Calculated properties

In the lab, unstrained WO3 (P21/c) shows a volume of 13.24 Å³/atom (diffraction). Calculations on monoclinic tungstic oxide (space group P2_1/c) (-0.8% biaxial strain in the (001) plane) with PBEsol yield a volume of 13.6 Å³/atom.